First-principles data

crystal; symmetry; system; functional; result; experimental value
Al4Ti2Y; I4/mmm; -; r2SCAN; "a 6.866 Å; c lattice constant 5.436 Å; mass per unit volume 3.791 g/cm³; ⟨d_NN⟩ 2.732 Å"; -
C5HfNb2Si2; R3m; -1.5% equibiaxial strain in (0001); PBEsol; volume per atom 13 Å³ per atom; -
ordered CaMg0.25Zn0.75Ge; Imm2; -; PBEsol; "mass per unit volume 4.365 g/cm³; ⟨d_NN⟩ 2.695 Å; a 4.342 Å; b 15.56 Å; c lattice constant 7.558 Å; average nearest-neighbor distance at the 12-coordinate Ca site 3.180 Å"; -
PbRb2Se2; Ibam; -; AK13; conduction-band effective mass 2.27 m_e; -
Co2Rh3; Cmmm; -; PET-OMat-S (machine-learned potential); bulk modulus 184 GPa; -
Cr4Al11; P-1; +1.2% uniaxial strain along [100]; PBEsol; "average DOS within approximately ±0.4 eV of the Fermi level 0.564 states/eV per atom; spin polarisation near the Fermi level -19.46 %; largest single-site spin moment (m_max) 1.529 μ_B; E_strain 1.057 meV/atom; σ (uniaxial, tension positive) 2.119 GPa"; -
Au3Ba8Cu3Zn2; P1; -; HSE06; average DOS within approximately ±0.4 eV of the Fermi level 0.631 states/eV per atom; -
Al3AsSb2; Cmcm; uniaxially strained by -1.2% along [001]; r2SCAN; "a 12.13 Å; b 6.948 Å; c lattice constant 6.130 Å; mass per unit volume 5.135 g/cm³; ⟨d_NN⟩ 2.698 Å; distance from arsenic to the closest atom in its first coordination shell 2.603 Å"; -
AsBrC; R3m; -1.5% equibiaxial strain in (0001); HSE06+D3; conduction-band effective mass 1.14 m_e; -
TiCo4Ir; F-43m; -; MACE-MPA-0 (machine-learned potential); "longitudinal wave speed c_L in a polycrystal 5.533 km s⁻¹; transverse sound velocity v_t of the polycrystalline aggregate 2.894 km s⁻¹; θ_D from the mean sound velocity 418.0 K"; -
Ti3Ga; Cmcm; -; r2SCAN; volume per atom 16 Å³ per atom; Ti3Ga (P63/mmc): volume = 16.54 Å³/atom (diffraction)
Al2CrOs3; Cmmm; -; SOGGA11; "average DOS within approximately ±0.2 eV of the Fermi level 0.727 states/eV per atom; largest single-site spin moment (m_max) 0.000 μ_B"; -